formula & symmetry & system & theory & remark & result & measured \\
\hline
Pd5CoGe3 & Amm2, #38 & - & PBEsol & - & volume per atom 14.3 Å³ per atom & - \\
FeTaS4 & P-6m2 & -3% biaxial strain in the (0001) plane & PBE+D3(BJ) & - & net magnetic moment μ 0.24 μB/atom & - \\
L21 Co2MnGa & - & - & r²SCAN & - & net magnetic moment μ 1.07 μB/atom & saturation moment per atom = 1.01 μB (L21, spontaneous magnetisation at 4.2 or 5 K) \\
ordered Mg0.25Zn0.75O & R3m, #160 & +3% uniaxial strain along [1-100], other dimensions held & PBEsol & - & electron effective mass m* 0.17 m_0 & - \\
ordered TiSi0.625Ge0.375 & Cm, #8 & at 2 GPa & PBE & - & cell parameter a 9.906 angstrom; unit-cell edge length b 7.802 angstrom; cell length c 6.622 angstrom; density 5.039 g/cm3; mean nearest-neighbour (NN) spacing 2.524 angstrom; minimum first-shell distance around Ti 2.500 angstrom & - \\
Li2FeO2 & P-3m1, #164 & on the lattice of Li2MnO2 & PBEsol & - & net magnetic moment μ 0.80 μB/atom & - \\
Pb2CoZnS4 & P4/mmm, #123 & at 3 GPa & PBEsol & - & D(E) averaged from about 0.2 eV below to about 0.2 eV above EF 0.561 states/eV per atom; spin polarization P close to the Fermi level -70.93 %; largest single-site spin moment (m_max) 1.239 Bohr magnetons & - \\
LiPdGa2 & Fm-3m, #225 & - & r²SCAN & - & D(E) averaged from about 0.2 eV below to about 0.2 eV above EF 0.211 states/eV per atom; average Fermi velocity 11.29 10⁵ m/s & - \\
SnCdHgSe3 & P3m1 & - & PBEsol & - & calculated energy band gap 0.27 eV & - \\
tantala & Pmmn, #59 & - & MACE-MPA-0 (machine-learned potential) & doubtful & relative total energy (Pmm2 phase taken as zero) -42.09 meV atom⁻¹ & - \\
WNbIr2O8 & Pmmm, #47 & - & PBE & - & calculated energy band gap 0.00 eV & - \\
Mn2FePtNi4 & Pmm2 & -1.5% biaxial strain in the (010) plane & PBEsol & - & cell parameter a 3.521 angstrom; unit-cell edge length b 3.644 angstrom; cell length c 7.048 angstrom; density 10.94 g/cm3; mean nearest-neighbour (NN) spacing 2.463 angstrom; minimum first-shell distance around Fe 2.437 angstrom & - \\
LaCrGe2 & Cmcm, #63 & - & PBE & - & volume per atom 21.8 Å³ per atom & - \\
ordered Sn0.5Ge0.5Se0.5Te0.5 & P4mm, #99 & - & PBE & - & calculated Eg^dir 0.303 eV & - \\
TiNbAl6 & Cmmm, #65 & - & SCAN & - & D(E) averaged from about 0.2 eV below to about 0.2 eV above EF 0.301 states/eV per atom & - \\
LuAl3O6 & R3 & - & HSE06@PBE & - & calculated Eg^dir 6.806 eV & - \\
ZrMoSe4 & P-6m2, #187 & - & r²SCAN+rVV10 & - & volume per atom 23.0 Å³ per atom & - \\
magnesium germanium nitride & R3m, #160 & - & PBE & - & calculated Eg^dir 0.168 eV & MgGeN2 (Pna21): band gap = 4.28 eV (film, optical transmittance) \\
SnSiO4 & Pnc2 & - & LAK & doubtful: it relaxed to a cell whose proportions differ from the given one's by over 8% & electron effective mass m* 0.33 m_0 & - \\
wurtzite CdSe & P63mc & +1% uniaxial strain along [0001] & PBE & - & strain-induced change in total energy 0.418 meV atom⁻¹; applied uniaxial stress (σ > 0 for tension) 0.551 GPa & - \\
MoZrCrN3 & P3m1, #156 & - & PBE & not the ground state & volume per atom 10.4 Å³ per atom & - \\
ordered Cd0.5Zn0.5Te & P3m1, #156 & - & PBE+D3(BJ) & - & G_VRH 15.60 GPa; polycrystalline Young's modulus (Hill) 42.15 GPa; elastic tensor component C11 66.40 GPa; elastic tensor component C12 38.76 GPa; elastic tensor component C13 32.47 GPa & - \\
cadmium selenate & Cmcm, #63 & +1.5% uniaxial strain along [100] & PBE & - & calculated Eg^dir 2.034 eV & - \\
CaYSbS & P4/mmm, #123 & - & PBEsol & - & D(E) averaged from about 0.2 eV below to about 0.2 eV above EF 0.052 states/eV per atom; G_VRH 38.85 GPa; polycrystalline Young's modulus (Hill) 96.15 GPa; elastic tensor component C11 106.0 GPa; elastic tensor component C12 59.06 GPa; elastic tensor component C13 19.59 GPa & - \\
NbW3C4 & Imm2, #44 & +1.5% biaxial strain in the (100) plane & PBE & - & largest C–ligand distance in the first coordination shell 2.277 angstrom; εzz (z normal to the (100) plane) -0.935 % & - \\
ordered Na0.5Li0.5BH4 & Amm2, #38 & - & PET-MAD-S 1.6 (machine-learned potential) & without LO-TO splitting & highest phonon wavenumber at q = 0 (without LO–TO splitting) 2515 1/cm & - \\
SnO2 & C2/c & - & optB88-vdW & - & electron effective mass m* 0.28 m_0 & SnO2 (P42/mnm): electron mass = 0.3 m_e (density-of-states) \\
GaAlTe3 & Cm, #8 & - & PBEsol+D3 & doubtful: the gap is so narrow that the bands may be inverted & hole effective mass (harmonic mean over directions) 0.467 m_0 & - \\
BiSb5Se9 & - & two-dimensional (2D) nanosheet, +1.6% uniaxial strain in its plane, at right angles to a shortest lattice vector & WC & doubtful: the k-points may have missed a band edge, or a crossing of bands & ionization potential (IP) 5.49 eV & - \\
GaBSb2 & C2/m, #12 & - & LDA & - & lowest Γ-point phonon frequency excluding acoustic modes (imaginary reported as negative) 69.26 1/cm & - \\
WAsI & P-6m2 & - & r²SCAN+rVV10 & - & D(E) averaged from about 0.2 eV below to about 0.2 eV above EF 0.889 states/eV per atom & - \\
AgCuCl2 & P3m1, #156 & +3.6% biaxial strain in the (0001) plane, other dimensions held & PBE & - & mean nearest-neighbour (NN) spacing 2.450 angstrom; minimum first-shell distance around Ag 2.624 angstrom; largest Ag–ligand distance in the first coordination shell 2.658 angstrom & - \\